Calculated properties

Formula & Space group & System & Functional & Result & measured \\
\hline
2H-MoTe2 & P63/mmc & - & r²SCAN & bulk modulus K 27 GPa & bulk modulus = 39.41 GPa (powder, synchrotron X-ray diffraction in a diamond anvil cell) \\
PtGa & P213 & - & r²SCAN & volumetric mass density 14.78 g cm⁻³; signed distance to the hull of all other phases (positive above) 32 meV per atom; cohesion energy 4.94 eV/atom; Fermi-level density of states 0.21 per eV per atom & - \\
Be3WN4 & Pnma & - & r²SCAN & V/N 9.2 Å^3/atom & - \\
Ta4FeSiB2 & I4/mcm & - & r²SCAN & volumetric mass density 13.14 g cm⁻³; signed distance to the hull of all other phases (positive above) 2 meV per atom; cohesion energy 7.39 eV/atom; Fermi-level density of states 0.19 per eV per atom & - \\
lutetium disilicate & P41212 & hydrogen at an interstitial site (H_i) & r²SCAN & H binding energy (one added atom) -2.83 eV; relaxation volume Ω_rel of an interstitial hydrogen atom 3.2 Å³; M_tot(host cell + one H atom) − M_tot(host cell) 1 μB & - \\
Tb15P14 & I4/m & (001) slab & the study of adsorption in HSE06 (starting from r2SCAN's structures) & H adsorption energy (HSE06) -0.88 eV & - \\
Ba6Mg19In4 & C2/m & hydrogen at an interstitial site (H_i) & r²SCAN & H binding energy (one added atom) 0.94 eV; relaxation volume Ω_rel of an interstitial hydrogen atom -9.6 Å³; M_tot(host cell + one H atom) − M_tot(host cell) -0.89 μB & - \\
Ba9Ga8C48 & P-6m2 & - & r2SCAN+rVV10 & volumetric mass density 4.01 g cm⁻³; signed distance to the hull of all other phases (positive above) 22 meV per atom; cohesion energy 6.56 eV/atom; Fermi-level density of states 0.27 per eV per atom & - \\
Zn6As3Br2Cl & I212121 & lithium incorporated on the zinc sublattice (Li_Zn) & derived from HSE06, and from the study of a defect (r2SCAN+rVV10, against HSE06's band edges, with one trapped carrier's self-interaction removed) & depth of the dopant acceptor level from the nearest band edge 0.99 eV & - \\
Co3VN4 & P-43m & - & r²SCAN & G 57 GPa; Young's modulus E 154 GPa & - \\
Ag3RhF6 & C2/m & - & r²SCAN & V/N 13.8 Å^3/atom & - \\
InGe6Se8 & R-3 & (0001) slab & RPBE & ΔE_H (RPBE) -0.22 eV & - \\
Au2Ti7N6 & P-3m1 & - & PBEsol & G 117 GPa; Young's modulus E 303 GPa & - \\
K2Sn2O3 & P41212 & - & r2SCAN+rVV10 & formation energy -1.63 eV/atom & - \\
HoPd2Pb & Fm-3m & - & r²SCAN & volumetric mass density 12.32 g cm⁻³; signed distance to the hull of all other phases (positive above) 17 meV per atom; Fermi-level density of states 0.45 per eV per atom & - \\
YI3 & R-3 & - & r2SCAN+rVV10 & V/N 42.2 Å^3/atom & volume = 42.23 Å³/atom (293 K, diffraction) \\